{"compound": "cubic NiCo2Si", "space_group": "Fm-3m, No. 225", "method": "r2SCAN", "density of states within about 0.2 eV of the Fermi level [states/eV per atom]": 0.772, "mean Fermi velocity [10⁵ m/s]": 3.213, "spin polarisation near the Fermi level [%]": -55.50, "largest spin moment on one atom [μB]": 1.380}
{"compound": "cubic AuAgCd2", "space_group": "Fm-3m, No. 225", "method": "PBE", "lattice constant a [Å]": 6.775, "density [g/cm³]": 11.31, "mean distance to the nearest neighbour [Å]": 2.934, "observed": "a = 6.646 Å (Heusler, 24.82 Ag, 25.11 Au, 50.07 at.% Cd)"}
{"compound": "Bi2Te3", "space_group": "Pnma", "method": "HSE06@PBE", "calculated smallest direct gap [eV]": 0.714, "observed": "Bi2Te3 (R-3m): smallest direct gap = 0.18 eV"}
{"compound": "tetragonal YScIn2N4", "space_group": "P4/mmm, No. 123", "method": "PET-OMAD-S (machine-learned potential)", "energy of formation [eV/atom]": -0.85}
{"compound": "rhombohedral LaYAl2O6", "space_group": "R32, No. 155", "system": "-3% isotropic strain within the (10-10) plane", "method": "PBEsol", "lattice constant c [Å]": 12.47, "density [g/cm³]": 6.255, "mean distance to the nearest neighbour [Å]": 1.960, "strain normal to the (10-10) plane [%]": 1.907}
{"compound": "příbramite (CuSbSe2)", "space_group": "Pnma", "method": "PBE", "longest distance from Cu to its first shell of neighbours [Å]": 2.451}
{"compound": "orthorhombic WTiO4", "space_group": "Cmmm, No. 65", "system": "+0.75% strain applied along the [001] axis", "method": "PET-OMAD-S (machine-learned potential)", "volume [Å³/atom]": 10.8}
{"compound": "1T-SnSe2", "method": "r2SCAN+rVV10", "volume [Å³/atom]": 26.4, "observed": "volume = 25.73 Å³/atom (diffraction)"}
{"compound": "Fe2O3", "space_group": "R-3c", "system": "+3% biaxial strain in the (0001) plane, other dimensions held", "method": "PBEsol", "calculated band gap [eV]": 0.00, "observed": "unstrained Fe2O3 (α): band gap = 2.2 eV (300 K, indirect)"}
{"compound": "CuIn", "space_group": "P4/mmm", "system": "started as Cmmm", "method": "PBEsol", "remark": "doubtful", "mean Fermi velocity [10⁵ m/s]": 11.82}
{"compound": "monoclinic Hf2TiVSe8", "space_group": "Pm, No. 6", "method": "r2SCAN", "remark": "doubtful: it includes the strain energy of another functional's geometry", "energy of formation [eV/atom]": -1.10}
{"compound": "orthorhombic ordered Ta0.5Nb0.5W", "space_group": "Pmmm, No. 47", "method": "WC", "volume [Å³/atom]": 16.6}
{"compound": "trigonal Fe4Ta2O9", "space_group": "P-3c1, No. 165", "system": "+0.75% isotropic strain within the (0001) plane", "method": "PBE", "net moment [μB/atom]": 1.07}
{"compound": "tetragonal TeSe3", "space_group": "P4/mmm, No. 123", "system": "-0.8% strain applied along the [001] axis", "method": "PET-OMAD-S (machine-learned potential)", "lowest optical phonon at the zone centre (negative if imaginary) [cm⁻¹]": 66.18}
{"compound": "monoclinic Zr4Hf3N7", "space_group": "C2/m, No. 12", "system": "+3% isotropic strain within the (001) plane", "method": "vdW-DF", "density of states within about 0.4 eV of the Fermi level [states/eV per atom]": 0.306}
{"compound": "GaAl6As6Sb", "space_group": "R3m", "system": "-1% biaxial strain in the (0001) plane", "method": "PET-OMat-S+D3(BJ) (machine-learned potential)", "volume [Å³/atom]": 23.3}